HSEsol run on phenakite (Be₂SiO₄) (remark: of the electrons alone, at long wavelengths) finished: RI = 1.65, birefringence = 0.0151; vs measured: refractive index = 1.654 (phenacite, at 589 nm, single listed index), size of the birefringence = 0.016 (phenakite, single crystal, at 589 nm)
G₀W₀@r²SCAN, plus r²SCAN's shift by spin-orbit coupling run on Ba1 I4 O12 Pd1 (P1), on the r2SCAN structure finished: calculated band gap Eg = 4.1 eV; vs measured: band gap = 1.97 eV (UV-vis diffuse reflectance)
DFT (LDA) run on La4Cu6MnS10 (P-1) finished: V/N = 18 A^3/atom; vs measured: volume = 19.36 Å³/atom (diffraction)
rev-vdW-DF2 run on CdI2-type CoBr₂ (remark: in its own antiferromagnetic order) finished: net magnetic moment μ = 0.0 μB/atom
DFT-r2SCAN run on rock-salt PbTe finished: V/N = 35 A^3/atom; vs measured: volume = 33.60 Å³/atom (diffraction)
LAK run on hcp Dy (P63/mmc) finished: lattice constant a = 3.654 angstrom, unit-cell edge length c = 5.906 angstrom; vs measured: a = 3.585, c = 5.659 Å (hcp, 293 K)
DFT-r2SCAN run on Au1 Se1 (C2/m) finished: lattice constant a = 8.768 angstrom, length of lattice vector b = 3.692 angstrom, unit-cell edge length c = 6.373 angstrom, lattice parameter β = 104.72 deg; vs measured: a = 8.355, b = 3.663, c = 6.262 Å (X-ray diffraction, on the paper's own axes)
optB86b-vdW run on brucite Mg(OH)2 (P-3m1) (remark: without LO-TO splitting) finished: ω_max(Γ) = 3664 cm⁻¹; vs measured: highest zone-centre phonon = 3698 cm⁻¹ (brucite, A2u O-H stretch, IR-active)
PBE+D3 run on Rh2Si (Pnma) finished: V/N = 13 A^3/atom
r²SCAN+D3 run on delafossite CuInO2 (R-3m) (remark: without LO-TO splitting) finished: ω_max(Γ) = 679 cm⁻¹; vs measured: highest zone-centre phonon = 678 cm⁻¹ (3-layer polytype, powder, Raman)
LAK run on barium hexaferrite (BaFe₁₂O₁₉) finished: calculated band gap Eg = 1.3 eV
PET-OMAD, Reuss's bound at 300 K, on a structure that the potential relaxed and DFT didn't run on Au (Fm-3m) finished: compression modulus = 152 GPa; vs measured: bulk modulus = 171 GPa (fcc, 298 K, from elastic constants)